Simulation summary

| crystal | space group | system | theory | remark | result | measured |
|---|---|---|---|---|---|---|
| Bi1 S2 Sc1 | P1, no. 1 | - | PBEsol | doubtful: the gap is so narrow that the bands may be crossed or inverted | calculated band gap 0.0 eV | - |
| Ba3 Mg1 O1 | Pm-3m, no. 221 | -2% (001) biaxial strain | r2SCAN | - | density 4.330 g/cm³; mean distance to the nearest neighbour 2.997 Å; shortest distance from Ba to its first shell of neighbours 2.741 Å; longest distance from Ba to its first shell of neighbours 2.886 Å; strain normal to the (001) plane 3.170 % | - |
| ScVO3 | R3c | - | OFR2 | - | net moment 0.4 μB per atom | - |
| B4 Co3 Ir3 Sc2 | Cmmm, no. 65 | - | HSE03 | - | volume 12 Å³ per atom | - |
| La3YO | Pm-3m | at 0.5 GPa | r2SCAN | - | density of states within about 0.2 eV of the Fermi level 0.787 states/eV per atom | - |
| Ba2 Se6 Ti1 Zr1 | Fm-3m, no. 225 | - | LDA | - | energy of formation -1.5 eV per atom | - |
| La2 N1 Sc2 Sn2 | I4/mmm, no. 139 | - | r2SCAN | - | density 5.962 g/cm³; mean distance to the nearest neighbour 2.637 Å; lattice constant a 4.558 Å; lattice constant c 16.60 Å; mean distance from the Sn site to its 9 nearest neighbours 3.225 Å | - |
| ordered MgS0.2Te0.8 | R3m, no. 160 | - | MACE-MPA-0 (machine-learned potential) | - | elastic constant C44 10.84 GPa; Poisson's ratio (Hill average) 0.352; longitudinal speed of sound in a polycrystal 4.146 km/s; transverse speed of sound in a polycrystal 1.983 km/s; elastic Debye temperature 209.2 K | - |
| As2 S1 Se1 Te1 | P2/m, no. 10 | - | optB86b-vdW | doubtful | hole mass (harmonic mean over directions) 0.326 m_e | - |
| Bi1 Hf2 Na1 O6 | R3, no. 146 | - | HSE06 | - | energy of formation -2.7 eV per atom | - |
| ordered Ge1.5Si1.5C | Pmm2, no. 25 | at 4.5 GPa | GFN1-xTB (tight binding) | without LO-TO splitting | top optical phonon 549 cm⁻¹ | - |
| In1 La1 | Cmcm, no. 63 | - | PBEsol | - | volume 32 Å³ per atom | - |
| Bi4 O4 S1 Te1 | Cmmm, no. 65 | - | HSE06 | - | calculated band gap 0.9 eV | - |
| Ga4 S1 Se2 Te3 | P1, no. 1 | - | PBEsol | doubtful | hole mass (harmonic mean over directions) 0.711 m_e | - |
| Mg3Lu | Fm-3m | - | r2SCAN | without LO-TO splitting | top optical phonon 248 cm⁻¹ | - |
| MgSiO3 | R3c | - | M06 | - | calculated smallest direct gap 8.532 eV | MgSiO3 (enstatite, Pbca): band gap = 8.8 eV (300 K, normal-incidence specular reflectance) |
| zinc blende magnesium selenide | F-43m, no. 216 | biaxially strained by +2.4% in the (111) plane, cell otherwise fixed | HSE06 | - | calculated band gap 3.3 eV | unstrained MgSe (zincblende, F-43m): band gap = 4.0 eV |
| Ag2 Hg1 S2 Se2 Sn1 | Fmm2, no. 42 | - | MS2 | doubtful: it includes the strain energy of another functional's geometry | energy of formation -0.2 eV per atom | - |
| Ge3 Se2 Sn2 Te3 | R3m, no. 160 | - | GW (G0W0 from r2SCAN) | - | calculated band gap 0.4 eV | - |
| Ag1 F6 Pb1 Rb1 | P312, no. 149 | - | DD-r2SCANH+SOC | - | calculated smallest direct gap 6.190 eV | - |
| Ag2 Ga2 La1 Sr1 | P-3m1, no. 164 | ε_[11-20] = +1.2%, uniaxial | PBEsol | without LO-TO splitting | top optical phonon 162 cm⁻¹ | - |
| Li2TeF6 | P-31m | - | AM05 | - | lowest optical phonon at the zone centre (negative if imaginary) 57.63 cm⁻¹ | - |
| Cu1 S2 Sn1 | Pmna, no. 53 | - | r2SCAN+SOC | - | calculated band gap 0.0 eV | - |
| Pt4 Ti3 | I4/mmm, no. 139 | - | MEAM (force field) | - | volume 16 Å³ per atom | - |
| S1 Se1 W1 | P3m1, no. 156 | - | HISS+SOC | - | calculated band gap 1.2 eV | S1 Se1 W1 (P3m1): optical gap = 1.89 eV (film, 1 layer, 4 K, reflectance contrast and photoluminescence) |
| Ag1 As2 Au1 Ba2 | P-6m2, no. 187 | - | PET-OMat-S (machine-learned potential) | - | volume 28 Å³ per atom | - |
| Al1 As1 B3 P3 | Amm2, no. 38 | at 4.5 GPa | GFN1-xTB (tight binding) | without LO-TO splitting | top optical phonon 725 cm⁻¹ | - |
| ZrRuSe | F-43m | - | PBEsol | - | Poisson's ratio (Hill average) 0.344; longitudinal speed of sound in a polycrystal 5.319 km/s; transverse speed of sound in a polycrystal 2.592 km/s; elastic Debye temperature 328.8 K | - |
| In1 S2 Sc1 | P6_3/mmc, no. 194 | - | PET-OMAD-S (machine-learned potential) | - | lowest optical phonon at the zone centre (negative if imaginary) 39.26 cm⁻¹ | - |
| Hf2Si | I4/mcm | - | M06-SX | - | volume 19 Å³ per atom | - |
| Al1 Nb6 Sn1 | Pm-3, no. 200 | - | OFR2 | - | volume 18 Å³ per atom | - |
| Ti2AlSiGe | Imm2 | - | r2SCAN | without LO-TO splitting | top optical phonon 460 cm⁻¹ | - |